Simulation summary

formula & symmetry & case & functional & remark & atomic volume [Å3/atom] & experimental value \\
\hline
rhombohedral Zr8SiC3 & R-3m & - & r²SCAN+rVV10 & - & 18.8 & - \\
monoclinic C12H8AuN5O3 & C2 & - & rVV10 & - & 11.3 & - \\
PdCo3SiGe3 & Cm & -0.8% biaxial strain in the (100) plane & MACE-MPA-0 (machine-learned potential) & - & 13.7 & - \\
Pt8AgAu & P2/m & - & SevenNet-0 (machine-learned potential) & - & 16.1 & - \\
monoclinic SrSn2 & C2/m & - & DFT-PBEsol & - & 32.0 & - \\
InNi4Ga3 & R-3m & +3% uniaxial strain along [11-20] & DFT-PBEsol & - & 12.8 & - \\
cubic Ag2Se & Pn-3m & - & DFT-HSE06 & - & 30.8 & Ag2Se (P212121): volume 19.86 Å³/atom (290 K, diffraction) \\
Ta2VSiC4 & P3m1 & - & DFT-r2SCAN & - & 12.6 & - \\
monoclinic PdPt5 & C2/m & -1.5% axial strain in the [010] direction & DFT-PBEsol & - & 14.8 & - \\
RuCuC5N6O & I4mm & - & PET-OMat-S (machine-learned potential) & - & 21.5 & - \\
tetragonal Pb2FeTaO6 & P4/mmm & under biaxial strain of -2.4% in the (110) plane & SevenNet-0 (machine-learned potential) & not the ground state & 12.9 & - \\
Ge4SeF6 & R3 & - & rev-vdW-DF2 & - & 17.9 & - \\
rhombohedral Sn4S2SeTe & R3m & - & PET-OMat-S (machine-learned potential) & - & 27.7 & - \\
tetragonal LaAu2Li2 & I4/mmm & under biaxial strain of +1.6% in the (001) plane & HISS+SOC & - & 21.7 & - \\
tetragonal Y3ZnGa2 & I4/mmm & under biaxial strain of +3% in the (001) plane & DFT-r2SCAN & - & 23.3 & - \\
triclinic Zr3S2Te2Se2 & P1 & P1 atomic arrangement with 53% mixed pairs & r²SCAN+D3(BJ) & - & 27.0 & - \\
cubic Cs2RuI6 & Fm-3m & - & DFT-r2SCAN & - & 42.3 & - \\
cubic Pd7Cd & Fm-3m & under biaxial strain of -1.2% in the (110) plane & HISS & - & 15.2 & - \\
Co2WSi3 & P-4m2 & -0.8% biaxial strain in the (001) plane & SOGGA & - & 13.1 & - \\
monoclinic Zr4HfTaMo2C8 & C2/m & under biaxial strain of -1% in the (001) plane & DFT-PBEsol & - & 11.5 & - \\
monoclinic NaAuH2S2 & Pm & - & rev-vdW-DF2 & - & 17.4 & - \\
monoclinic V2Bi5O12 & C2/m & FM ordering & DFT-PBEsol & - & 13.9 & - \\
rhombohedral Ga2AlB2P5 & R3m & - & DFT-PBEsol & - & 16.6 & - \\
tetragonal SmScSi & I4/mmm & - & SevenNet-l3i5 (machine-learned potential) & - & 23.8 & volume 23.48 Å³/atom (diffraction) \\